First-principles data

Mn₅FeSi₂ in P4/mmm, No. 123 by r2SCAN meta-GGA -> ρ 6.72 g/cc, atomization energy per atom 3.99 eV per atom, density of states at the Fermi level 0.65 per eV per atom
Pb₂MgWO₆ in R3, No. 146 by HSE06 hybrid DFT -> computed min. direct gap 4.07 eV
BeAlB2 in P3m1 by r2SCAN meta-GGA -> B_0 130 GPa
Li₂ZrCl₆ in P-31m, No. 162 by HSE06 hybrid DFT -> computed min. direct gap 4.74 eV
LaLu2O4I in Cmcm by DFT (PBE) -> ρ 8.23 g/cc, energy above the lowest-energy combination of other phases 94 meV/atom, atomization energy per atom 6.45 eV per atom
CoF₃ in C2/c, No. 15 by r2SCAN meta-GGA -> computed min. direct gap 1.11 eV
ScBeGa in P6₃/mmc, No. 194 by r2SCAN meta-GGA -> cell volume per atom 15.5 Å³/atom
La₄C₂TeCl₂ in P-3m1, No. 164 by r²SCAN+D4 -> cell volume per atom 26.7 Å³/atom
BaCo2O4 in P212121 by r²SCAN+U -> ρ 4.90 g/cc
TlGeTe3 in R-3 by r²SCAN+rVV10 -> cell volume per atom 32.3 Å³/atom
RbNaZrF₆ in F-43m, No. 216 by r²SCAN0 -> computed min. direct gap 10.69 eV, ρ 3.31 g/cc, energy above the lowest-energy combination of other phases 28 meV/atom
Ti₃Re₃Ge₂Si in P-62m, No. 189 by r2SCAN meta-GGA -> cell volume per atom 14.7 Å³/atom
K₂V₂As₂O in I4/mmm, No. 139 by r2SCAN meta-GGA -> computed band-gap energy 0.00 eV
TlSbO₄ in Cmmm, No. 65 by r²SCAN+rVV10 -> G-modulus 45 GPa, E-modulus 122 GPa
LaTaO₄ in I4₁/a, No. 88 by HSE06 hybrid DFT -> cell volume per atom 14.1 Å³/atom; vs measured: LaTaO4 (Cmc21): volume 13.63 Å³/atom (diffraction)
Ruddlesden-Popper SrLa₂Al₂O₇ by r2SCAN meta-GGA -> computed min. direct gap 3.60 eV
PbO in Pbcm by DFT (PBE) -> net spin moment 0.00 μ_B/atom
Cr5BeB4 in P4/m by r2SCAN meta-GGA -> net spin moment 0.00 μ_B/atom
SrCuN in P-6m2, No. 187 by r2SCAN meta-GGA -> ρ 6.04 g/cc, atomization energy per atom 3.64 eV per atom, density of states at the Fermi level 0.036 per eV per atom
ScZrGe in Pnma, No. 62 by r2SCAN meta-GGA -> net spin moment 0.56 μ_B/atom
LiIO₄ in P2/c, No. 13 by r2SCAN meta-GGA -> cell volume per atom 11.1 Å³/atom; vs measured: LiIO4 (P21/c): volume 14.40 Å³/atom (diffraction)
BiF5 in C2221 by r²SCAN+D4 -> net spin moment 0.00 μ_B/atom
Bi₂FeGaO₆ in C2/m, No. 12 by r²SCAN+U -> net spin moment 0.00 μ_B/atom
Li2PbF6 in P-31m by DFT (PBE) -> computed min. direct gap 3.03 eV